Crystal, Space group, Case, Theory, Remark, Result, expt.
orthorhombic Ag2CoGeSe4, "Pmn21, #31", -, optB88-vdW, not the ground state, magnetic moment per atom 0.34 Bohr magnetons per atom, -
TiMo2Si2C5, P3m1, -, PET-OMAD-S (machine-learned potential), without LO-TO splitting, highest-frequency Γ mode without LO–TO splitting 810 cm^-1, -
rhombohedral LuO6Sc3, "R-3, #148", -, DFT-r2SCAN, -, formation energy per atom -3.78 eV/atom, -
cubic Au7Ir, "Fm-3m, #225", -, DFT (LDA), -, formation energy per atom 0.18 eV/atom, -
hexagonal lanthanum yttrium oxide, "P-6m2, #187", ε_biax = +1.6% in the (0001) plane, DFT-PBEsol, -, atomic volume 20.8 A^3/atom, -
tetragonal sodium lanthanum titanate, "P4/mmm, #123", in the NaLaSn2O6 lattice, DFT-PBEsol, doubtful, reciprocal of the direction-averaged inverse hole effective mass 1.533 m0, -
tetragonal tungsten digermanide, "I4/mmm, #139", ε_biax = +2.4% in the (001) plane, LAK, -, "near-Fermi-level density of states (DOS, window half-width ≈ 0.2 eV) 0.141 states/eV per atom; strain energy 22.00 meV atom⁻¹; mean in-plane stress (negative in compression) 9.114 GPa", -
rhombohedral BiCuSSi, "R3m, #160", -, LAK, -, electron effective mass m* 0.22 m0, -
triclinic C6H3I2NSe3, "P-1, #2", under uniaxial strain of -1.5% in the [010] direction, r2SCAN+D3(BJ), -, atomic volume 18.1 A^3/atom, -
rutile vanadium dioxide, "P42/mnm, #136", ↑↓↑↓ spin order, DFT-PBEsol, -, "energy relative to the ferromagnetically initialized solution 60.21 meV per V atom; near-Fermi-level density of states (DOS, window half-width ≈ 0.4 eV) 0.835 states/eV per atom", -
orthorhombic Au3Cu, "Imm2, #44", -, DFT-r2SCAN, -, theoretical density 16.76 g/cm³; average distance from each atom to its closest neighbor 2.686 Å; lattice constant a 2.859 Å; length of lattice vector b 9.412 Å; c-axis lattice parameter 4.819 Å; minimum pair distance r_min around Au sites 2.665 Å, -
cubic niobium mononitride, -, in the HfN lattice, DFT-r2SCAN, -, bulk modulus 228 GPa, "unstrained NbN (Fm-3m): bulk modulus = 292 GPa (single crystal, from measured single-crystal elastic constants)"
orthorhombic Ag3GaSr4, "Pmm2, #25", -, r2SCAN+SOC, -, theoretical bandgap energy 0.00 eV, -
LaSn, Pm-3m, -, BEEF-vdW, -, formation energy per atom -0.65 eV/atom, -
orthorhombic C2H6IN, "Pbca, #61", -, HSE06+D3, -, theoretical density 2.243 g/cm³; average distance from each atom to its closest neighbor 1.227 Å; lattice constant a 5.938 Å; length of lattice vector b 11.71 Å; c-axis lattice parameter 14.56 Å; mean distance between the nitrogen site and the 2 closest atoms 1.456 Å, -
trigonal Ga2Mg3Pd4, "P-3m1, #164", ε_biax = +2.4% in the (0001) plane, HSE12, -, atomic volume 16.0 A^3/atom, -
orthorhombic As3I2NaO4, "Amm2, #38", -, DFT-HSE06, -, electron effective mass m* 0.33 m0, -
trigonal AgAl6CoCu2, "P3m1, #156", -, PET-OMat-S (machine-learned potential), -, bulk modulus 107 GPa, -
monoclinic ordered Hf0.75Zr0.25PdGe, "Cm, #8", -, optPBE-vdW, -, "near-Fermi-level density of states (DOS, window half-width ≈ 0.4 eV) 0.265 states/eV per atom", -
monoclinic AuO2Pt, "P2/m, #10", -, DFT-r2SCAN, -, theoretical bandgap energy 0.00 eV, -
C16H4I4N4, P-1, -, rVV10, doubtful, reciprocal of the direction-averaged inverse hole effective mass 0.970 m0, -
Ta3Sn, Pm-3n, -, DFT-HSE06, -, "near-Fermi-level density of states (DOS, window half-width ≈ 0.2 eV) 0.851 states/eV per atom", -
tetragonal Ge2TiW5, "P-4m2, #115", 12 GPa, LAK, -, "near-Fermi-level density of states (DOS, window half-width ≈ 0.2 eV) 0.368 states/eV per atom", -
cubic AsCu3S4, "P-43m, #215", ε_biax = -1.6% in the (001) plane, DFT (LDA), -, "near-Fermi-level density of states (DOS, window half-width ≈ 0.2 eV) 0.305 states/eV per atom", -
tetragonal Ca3CuN2O, "P4/mmm, #123", under uniaxial strain of +1% in the [001] direction, v2-sregTM, -, "near-Fermi-level density of states (DOS, window half-width ≈ 0.2 eV) 0.549 states/eV per atom", -
orthorhombic B4Mo3V, "Cmc21, #36", "Cmc21 site ordering, fraction of unlike pairs = 40%", r2SCAN+SOC, doubtful: it includes the strain energy of another functional's geometry, formation energy per atom -0.60 eV/atom, -
monoclinic Co3Mo2Ru7, "Pm, #6", +6.75% shear deformation between [100] and [010], SevenNet-0 (machine-learned potential), -, strain energy 4.650 meV atom⁻¹; τ 1.782 GPa, -
trigonal MnS2Se4Ta2, "P3m1, #156", -, mBEEF, "doubtful: the cells may be in different spin or electronic states, so their differences needn't come from the stated change", "near-Fermi-level density of states (DOS, window half-width ≈ 0.2 eV) 0.304 states/eV per atom; electron spin polarization in an energy window around EF -11.10 %", -
cubic GeHfLiRh, "F-43m, #216", -, DFT-HSE06, -, theoretical bandgap energy 2.07 eV, -
monoclinic Ni4Pd, "C2/m, #12", -, SevenNet-l3i5 (machine-learned potential), -, softest optical mode frequency at q = 0 (negative if unstable) 113.0 cm^-1, -
trigonal Mn3Pb3Se5Te, "P3m1, #156", -, MS0, -, max. atomic spin moment ms 4.523 Bohr magnetons, -
wolframite-type nickel(II) tungstate, -, -, DFT-r2SCAN, -, electron effective mass m* 1.02 m0, -